Compound  Space group  System  experiment  Theory  Remark  Result
GeSn  I-4m2, no. 119  -  -  PBE  -  density of states within about 0.2 eV of the Fermi energy 0.427 states/eV per atom; Fermi velocity averaged over the Fermi surface 12.38 10⁵ m/s
Fe2NiPt  Pmmm, no. 47  +0.8% biaxial strain in the (010) plane  -  LDA  -  density of states within about 0.2 eV of the Fermi energy 0.747 states/eV per atom; Fermi velocity averaged over the Fermi surface 3.416 10⁵ m/s; spin polarization near the Fermi level -28.09 %; max. atomic spin moment m_s 2.579 μ_B
h-BN  P63/mmc, no. 194  at 4 GPa  BN (h-BN, P63/mmc) at ambient pressure: band gap 6.1 eV  HSE06@PBE  -  calculated VBM–CBM gap 4.35 eV
Au5Sn  R32  -1.5% uniaxial strain along [1-100]  unstrained Au5Sn (R32): volume 17.88 Å³/atom (diffraction)  PBE  -  cell volume per atom 18.9 A^3/atom
CsNaSe  F-43m  -  -  r2SCAN  without LO-TO splitting  highest phonon wavenumber at q = 0 (without LO–TO splitting) 111 cm^-1
GeHf2O8Si  Pmmm, no. 47  on the lattice of Pb2GeSiO8  -  PBEsol  -  calculated E_g (direct) 0.873 eV
rutile O2Sn  P42/mnm, no. 136  -  volume 11.91 Å³/atom (diffraction)  LDA  -  cell volume per atom 12.1 A^3/atom
TaNbP2  C2  C2 order  -  PET-OMat-S (machine-learned potential)  -  Voigt–Reuss–Hill shear modulus 111.9 GPa; E_VRH 282.4 GPa; maximum phonon frequency at Γ (simulation cell) 394.9 cm^-1; relative energy taking the Pc atomic ordering with 38% unlike-species pairs as zero 0.631 meV per atom
GeS2Se2Sn  P3m1, no. 156  -  -  rev-vdW-DF2  -  cell volume per atom 23.0 A^3/atom
Al8As3P5  Pm, no. 6  -  -  HSE06@PBE  -  calculated VBM–CBM gap 2.44 eV
Ni3Pd  P63/mmc, no. 194  -  -  PBE  -  E_form 0.05 eV atom⁻¹
Pb8SiSn  Cm, no. 8  -  -  PET-OMat-S (machine-learned potential)  without LO-TO splitting  highest phonon wavenumber at q = 0 (without LO–TO splitting) 254 cm^-1